First-principles data

With DFT-PBE, we obtain for Fe$_{6}$GaSn [P4/mmm] (at 5 GPa) a computed energy gap of 0.00 eV.
Calculations on Hg2Zn2SeTe3 [R3m] with DFT-PBE yield an E$_{f}$ of -0.31 eV/atom.
With DFT-PBE, we obtain for LaYTa$_{2}$S$_{8}$ [Cm] a mean atomic volume of 23.9 Å³/atom.
With DFT-PBEsol, we obtain for WO$_{3}$ [P4/nmm] an E$_{f}$ of -2.26 eV/atom. Measurements on WO3 (P21/c) find a formation enthalpy of -200.84 kcal/mol (298 K).
Calculations on double perovskite MgLa$_{2}$TiO$_{6}$ (+3% strain applied along the [100] axis) with rVV10 yield a computed direct band gap of 3.031 eV.
Calculations on Ba2ZrTiO6 [P4mm] with SCAN (remark: doubtful: it includes the strain energy of another functional's geometry) yield an E$_{f}$ of -3.56 eV/atom.
With DFT-PBE, we obtain for Cd2AsF [P-6m2] a crystallographic density D$_{x}$ of 5.579 g/cm^3, a mean nearest-neighbour (NN) spacing of 2.632 angstrom, a unit cell dimension a of 4.562 angstrom, a c-axis lattice parameter of 5.265 angstrom and an average F-site bond length (4 nearest neighbors) of 2.633 angstrom.
Calculations on ordered In$_{0.5}$Ga$_{0.5}$AlO$_{3}$ [Cm] (strained +0.75% in shear between [001] and [010]) with DFT-PBEsol yield an electron band mass of 0.29 m0.
With WC, we obtain for PdNi$_{2}$ [I4/mmm] (treated as non-magnetic) (remark: doubtful) a DOS near E$_{F}$ (about ±0.4 eV) of 2.049 states/eV per atom.
With GFN1-xTB (tight binding), we obtain for ordered Sn$_{0.1875}$Si$_{0.3125}$Ge$_{0.5}$ [Cm] (Cm ordering, 50% unlike pairs) a min. optical phonon freq. at Γ (imag. as negative) of 32.77 cm^-1.
With DFT-PBE, we obtain for SnGe$_{3}$HfSiN$_{8}$ [Pm] a unit cell dimension a of 8.169 angstrom, a length of lattice vector b of 3.192 angstrom, a c-axis lattice parameter of 8.411 angstrom, a crystallographic density D$_{x}$ of 5.666 g/cm^3, a mean nearest-neighbour (NN) spacing of 1.862 angstrom and a ∠(a, c) of the conventional cell of 118.9 deg.
With DFT-PBE, we obtain for TiAgAl$_{2}$ [Fm$\bar{3}$m] a net spin moment of 0.18 μ_B/atom.
With PBE+D3(BJ), we obtain for TiSnS$_{2}$Se$_{2}$ [P2/m] (biaxially strained by -3% in the (100) plane) a DOS near E$_{F}$ (about ±0.2 eV) of 0.183 states/eV per atom, a strain energy of 15.07 meV atom⁻¹ and an average of the two in-plane principal stresses (tension taken as positive) of -3.947 GPa.
Calculations on In$_{6}$GeS [P$\bar{6}$m2] (at 1.5 GPa) with DFT-PBE yield a relative volume variation of -5.011 %.
Calculations on SnReNi2 [Fm-3m] with DFT-PBEsol yield an E$_{f}$ of 0.27 eV/atom.
With DFT-PBEsol, we obtain for TiWAl$_{4}$ [Amm2] (uniaxial ε_[001] = +2%, ε$_{⊥}$ = 0) a mean nearest-neighbour (NN) spacing of 2.690 angstrom, a shortest bond length from Ti to its first coordination sphere of 2.723 angstrom and a longest Ti–neighbour distance in the first coordination sphere of 2.939 angstrom.
With DFT-PBEsol, we obtain for SnCO4 [P2] a mean atomic volume of 10.6 Å³/atom.
With rVV10, we obtain for Ge$_{2}$C [I$\bar{4}$m2] a mean atomic volume of 16.2 Å³/atom.
With HSE06@PBE, we obtain for KBiS$_{2}$ [R$\bar{3}$m] a computed energy gap of 2.08 eV. When it is measured, the optical gap is 1.55 eV (at room temperature, by diffuse reflectance, on a powder).
With MACE-MPA-0 (machine-learned potential), we obtain for La2ScGaO6 [P21/c] a min. optical phonon freq. at Γ (imag. as negative) of 86.99 cm^-1.
Calculations on Zn3GeO4 [Cm] with DFT (LDA) (remark: doubtful: it includes the strain energy of another functional's geometry) yield an E$_{f}$ of -1.38 eV/atom.
Calculations on D022 MoAl$_{3}$ with DFT-PBEsol (remark: without LO-TO splitting) yield a highest phonon wavenumber at q = 0 (without LO–TO splitting) of 378 cm^-1.
With PET-OMat-S (machine-learned potential), we obtain for ZnNiCo4S8 [F-43m] a compression modulus of 108 GPa.
Calculations on AlBN$_{2}$ [P3m1] (biaxially strained by -3% in the (0001) plane) with HSE06@PBE yield a computed direct band gap of 5.930 eV.
Calculations on In2AlAs3 [P3m1] (-3% uniaxial strain along [1-100], other dimensions held) with DFT-PBEsol yield a mean nearest-neighbour (NN) spacing of 2.510 angstrom, a shortest bond length from In to its first coordination sphere of 2.569 angstrom and a longest In–neighbour distance in the first coordination sphere of 2.619 angstrom.
With PBE+D3(BJ), we obtain for ZrMoS3Te [P3m1] a DOS near E$_{F}$ (about ±0.2 eV) of 0.623 states/eV per atom.
Calculations on FeCoNi$_{2}$ [Pmm2] with MEAM (force field) yield a mean atomic volume of 11.3 Å³/atom.
Calculations on Li3NiIrO5 [P-1] with PBE+U yield an E$_{f}$ of -1.73 eV/atom.
With Stillinger-Weber (force field), we obtain for an isolated sheet of WSe$_{2}$ (+2% equibiaxial in-plane strain) (remark: without LO-TO splitting) a highest phonon wavenumber at q = 0 (without LO–TO splitting) of 364 cm^-1.
Calculations on ordered Sb$_{2}$S$_{1.5}$Se$_{1.5}$ [Pm] (+1% strain applied along the [010] axis) with r2SCAN+D3(BJ) yield a m$_{h}$* (harmonic average over directions) of 0.846 m0.
Calculations on Pb$_{4}$SnSe$_{5}$ [I4/mmm] (biaxially strained by -1% in the (001) plane) with PET-OMAD-S (machine-learned potential) yield a strain energy of 2.379 meV atom⁻¹ and an average of the two in-plane principal stresses (tension taken as positive) of -1.402 GPa.
With LAK, we obtain for W [Im-3m] a DOS near E$_{F}$ (about ±0.2 eV) of 0.348 states/eV per atom, an average v$_{F}$ of 8.757 10⁵ m/s, a shear modulus (VRH average) of 150.9 GPa, an E$_{Hill}$ of 388.8 GPa, a C11 of 534.5 GPa and a C12 of 191.8 GPa. In the lab, W (Im-3m) shows a shear modulus of 150 GPa (soft), a Young's modulus of 410 GPa (bcc), a C11 of 501 GPa (cubic, single crystal, 293 K) and a C12 of 205 GPa (bcc).